Simulation summary

According to hybrid DFT (HSE06), Ag3H2F (space group I4/mmm) (remark: doubtful: the cell is unstable against strain in DFT) has a C11 of 35.61 GPa, a C12 of 29.01 GPa, a C13 of 52.95 GPa, a C33 of 196.3 GPa and a C44 of -2.06 GPa. According to EAM (force field), PtCu2Al2 (space group Cm) (remark: without LO-TO splitting) has a top zone-centre optical mode of 309 1/cm. At the vdW-DF2 level, NiC2N2SeS (space group Cm) shows a total magnetic moment per atom of 0.29 μB/atom. According to DFT (PBEsol), InAl4SbAs4 (space group Imm2) (at 6 GPa) has a calculated minimum direct band gap of 0.211 eV. At the PBEsol+D3 level, LuAl2Si2 (space group P-3m1) (+1.6% (0001) biaxial strain) shows a volume per atom of 18.9 Å³/atom. At the DFT-LDA level, AgBS2 (space group C2/c) (-3% (001) biaxial strain) (remark: without LO-TO splitting) shows a top zone-centre optical mode of 826 1/cm. According to hybrid DFT (HSE06), HfZr3C (space group Pm-3m) has a density of states within about 0.2 eV of the Fermi energy of 0.997 states/eV per atom. According to r2SCAN+rVV10, In3AlAs2SbP (space group Cm) has an average electron effective mass of 0.06 mₑ. According to vdW-DF-C09, PtCoGeSi (space group Pmn2_1) has a density of states within about 0.2 eV of the Fermi energy of 0.237 states/eV per atom. According to DFT (PBEsol), Ga4BAs5 (space group I-4) has a volume per atom of 20.5 Å³/atom. At the DFT (r2SCAN) level, InGa2Al3As6 (space group P3m1) (remark: without LO-TO splitting) shows a top zone-centre optical mode of 382 1/cm. At the mBJ level, CaCu2SiS4 (space group I-42m) shows a m_h* (harmonic average over directions) of 1.183 mₑ. According to PET-OMAD-S (machine-learned potential), RbAgTe (space group P-6m2) has a volume per atom of 33.7 Å³/atom. At the DFT (PBEsol) level, RbCrS2 (space group R3m) (-1% biaxial strain in the (10-10) plane) (remark: without LO-TO splitting) shows a top zone-centre optical mode of 318 1/cm. According to EV93, PtSiS3 (space group C2/m) has a calculated minimum direct band gap of 1.864 eV. According to MACE-MPA-0 (machine-learned potential), TiMo5Sb2 (space group P-4m2) has a formation energy of 0.00 eV atom⁻¹. According to hybrid DFT (HSE06), Sc4Zr2Cr2ON (space group I4/mmm) (remark: doubtful) has a minimum optical phonon frequency ω_min at the Γ point (imaginary modes negative) of -68.71 1/cm. At the DFT-LDA level, SnTe2 (space group P-3m1) shows a volume per atom of 29.3 Å³/atom. According to evGW@r2SCAN, Ba3In2O6 (space group I4/mmm) has a calculated minimum direct band gap of 2.994 eV. According to M06-SX, Ga2Al3N5 (space group Imm2) (at 15 GPa) has a calculated energy band gap of 4.82 eV. Experiment gives Al0.6Ga0.4N (alloy, wurtzite, P63mc) a band gap of 4.72 eV (film, 295 K, optical transmission). At the DFT (PBEsol) level, Ga2Al2TeS3Se2 (space group P1) shows a formation energy of -0.69 eV atom⁻¹. According to DFT (PBEsol), ferroelectric lithium tantalate (-0.8% (10-10) biaxial strain) has a minimum optical phonon frequency ω_min at the Γ point (imaginary modes negative) of 139.1 1/cm, a mean electronic dielectric constant ε_∞ of 5.117 and a long-wavelength refractive index n_∞ averaged over polarisation directions of 2.262. Experiment gives unstrained LiTaO3 (R3c) an electronic permittivity of 4.75 (single crystal, at 500 nm, along c, square of index near 500 nm, not long-wavelength limit) and a refractive index of 2.18. According to HSE06+D3(BJ), HfZrS4 (space group P2/m) (-2.4% biaxial strain in (001), no Poisson relaxation) has a calculated energy band gap of 1.42 eV. According to DFT (PBEsol), TiVCN (space group P4mm) has a volume per atom of 9.1 Å³/atom. At the MGGAC level, Ga5SbAs4 (space group I-4) shows a calculated energy band gap of 1.81 eV. At the HSE12 level, ZnGa4P4S (space group R3m) shows a calculated energy band gap of 2.53 eV. According to r2SCAN+D3(BJ)-ATM, NbTi3Ge2 (space group I4mm) has a density of states within about 0.2 eV of the Fermi energy of 0.726 states/eV per atom. At the hybrid DFT (HSE06) level, Ge5C3 (space group R3m) shows a density of states within about 0.2 eV of the Fermi energy of 0.158 states/eV per atom. According to BEEF-vdW, CoIn2 (space group P4/mmm) has a minimum optical phonon frequency ω_min at the Γ point (imaginary modes negative) of 70.68 1/cm. At the hybrid DFT (HSE06) level, Ti3Pd5 (space group P4/mmm) (+1.5% (001) biaxial strain) shows a density of states within about 0.2 eV of the Fermi energy of 0.411 states/eV per atom, a strain energy of 5.474 meV per atom and a ⟨σ_∥⟩ (tension positive) of 3.827 GPa. According to DFT-LDA, WO3 (space group P21/c) (remark: doubtful: it includes the strain energy of another functional's geometry) has a formation energy of -2.49 eV atom⁻¹. In the lab, WO3 (yellow, P21/c) shows a formation enthalpy of -200.8 kcal/mol (298 K). At the DFT-LDA level, rocksalt scandium monosulfide ([110] axis strained by +3.6%, remaining dimensions unchanged) shows a density of states within about 0.2 eV of the Fermi energy of 0.504 states/eV per atom, a mean carrier speed at the Fermi energy of 7.402 10⁵ m/s, a strain energy of 13.57 meV per atom and a σ (uniaxial, tension positive) of 6.802 GPa.